Computed values

- intermetallic Y₂MnAl₃ (space group P6₃/mmc): r²SCAN shear elastic modulus 64.2 GPa, Young modulus 151 GPa, lateral contraction ratio ν 0.18, volumetric mass density 4.31 g/cm^3, K 78.8 GPa, universal anisotropy index (5G_V/G_R + K_V/K_R − 6) 0.00
- intermetallic Mg₂Zn₁₁ (space group Pm-3): r²SCAN shear elastic modulus 46.4 GPa, Young modulus 117 GPa, lateral contraction ratio ν 0.27, volumetric mass density 6.46 g/cm^3, K 83.3 GPa, universal anisotropy index (5G_V/G_R + K_V/K_R − 6) 0.03
- CaAg₂F₆ (calcium silver fluoride) (space group P-1): r²SCAN+rVV10 shear elastic modulus 26.4 GPa, Young modulus 70.5 GPa, lateral contraction ratio ν 0.33, volumetric mass density 5.08 g/cm^3, K 68.6 GPa, universal anisotropy index (5G_V/G_R + K_V/K_R − 6) 0.80
- ZrTi2Al (space group Cmcm): r²SCAN shear elastic modulus 54.1 GPa, Young modulus 138 GPa, lateral contraction ratio ν 0.28, volumetric mass density 4.88 g/cm^3, K 102 GPa, universal anisotropy index (5G_V/G_R + K_V/K_R − 6) 0.43
- intermetallic Zr₂Co₂Au (space group P4/mbm): r²SCAN shear elastic modulus 66.3 GPa, Young modulus 173 GPa, lateral contraction ratio ν 0.30, volumetric mass density 10.1 g/cm^3, K 147 GPa, universal anisotropy index (5G_V/G_R + K_V/K_R − 6) 0.11
- Ti₄BBi₂ (space group I4/m): r²SCAN shear elastic modulus 52.0 GPa, Young modulus 130 GPa, lateral contraction ratio ν 0.25, volumetric mass density 7.94 g/cm^3, K 85.0 GPa, universal anisotropy index (5G_V/G_R + K_V/K_R − 6) 0.05
- Sr₂Rh₄GeAs₃ (space group P-4m2): r²SCAN shear elastic modulus 44.6 GPa, Young modulus 119 GPa, lateral contraction ratio ν 0.34, volumetric mass density 7.88 g/cm^3, K 120 GPa, universal anisotropy index (5G_V/G_R + K_V/K_R − 6) 0.42
- tetragonal rutile vanadium dioxide: r²SCAN+U shear elastic modulus 130 GPa, Young modulus 336 GPa, lateral contraction ratio ν 0.29, volumetric mass density 4.67 g/cm^3, K 263 GPa, universal anisotropy index (5G_V/G_R + K_V/K_R − 6) 1.1 [lab value: density = 4.67 g/cm³ (rutile); VO2 (monoclinic M1, P21/c): bulk modulus = 194 GPa (single crystal, 300 K, single-crystal XRD equation of state)]
- intermetallic Zr₄In (space group Imma): r²SCAN shear elastic modulus 34.1 GPa, Young modulus 91.4 GPa, lateral contraction ratio ν 0.34, volumetric mass density 7.09 g/cm^3, K 95.6 GPa, universal anisotropy index (5G_V/G_R + K_V/K_R − 6) 0.56
- intermetallic SrCuIn₅ (space group P4/mmm): r²SCAN shear elastic modulus 16.0 GPa, Young modulus 43.0 GPa, lateral contraction ratio ν 0.35, volumetric mass density 6.91 g/cm^3, K 46.9 GPa, universal anisotropy index (5G_V/G_R + K_V/K_R − 6) 1.5
- C₁₄H₁₀Br₂Cu₂N₄ (space group C2/c): r²SCAN+rVV10 shear elastic modulus 6.7 GPa, Young modulus 17.1 GPa, lateral contraction ratio ν 0.27, volumetric mass density 2.28 g/cm^3, K 9.0 GPa, universal anisotropy index (5G_V/G_R + K_V/K_R − 6) 3.2
- ordered CdSe₀.₇₅S₀.₂₅ (space group Pmn2₁): r²SCAN+rVV10 shear elastic modulus 14.4 GPa, Young modulus 39.8 GPa, lateral contraction ratio ν 0.38, volumetric mass density 5.42 g/cm^3, K 56.0 GPa, universal anisotropy index (5G_V/G_R + K_V/K_R − 6) 0.21
- intermetallic ScAuAl (space group P-62m): r²SCAN shear elastic modulus 34.4 GPa, Young modulus 94.0 GPa, lateral contraction ratio ν 0.37, volumetric mass density 8.07 g/cm^3, K 115 GPa, universal anisotropy index (5G_V/G_R + K_V/K_R − 6) 19
- intermetallic Mg₄RhAg (space group P4/mmm): r²SCAN shear elastic modulus 42.7 GPa, Young modulus 106 GPa, lateral contraction ratio ν 0.24, volumetric mass density 4.74 g/cm^3, K 64.5 GPa, universal anisotropy index (5G_V/G_R + K_V/K_R − 6) 1.4
- Zr₄TaC₄ (zirconium tantalum carbide) (space group I4/m): r²SCAN shear elastic modulus 128 GPa, Young modulus 318 GPa, lateral contraction ratio ν 0.24, volumetric mass density 7.81 g/cm^3, K 203 GPa, universal anisotropy index (5G_V/G_R + K_V/K_R − 6) 0.14
- intermetallic Sr₂Rh₄ZnGa₃ (space group P-4m2): r²SCAN shear elastic modulus 37.4 GPa, Young modulus 100 GPa, lateral contraction ratio ν 0.34, volumetric mass density 7.57 g/cm^3, K 104 GPa, universal anisotropy index (5G_V/G_R + K_V/K_R − 6) 0.21